Computed values

SCC-DFTB (tight binding) predicts that Si (No. 12) (+3% isotropic strain within the (001) plane) has a mean atomic volume of 22.1 Å³/atom. Experiment gives unstrained Si (Fd-3m) a volume of 20.02 Å³/atom (298 K, diffraction).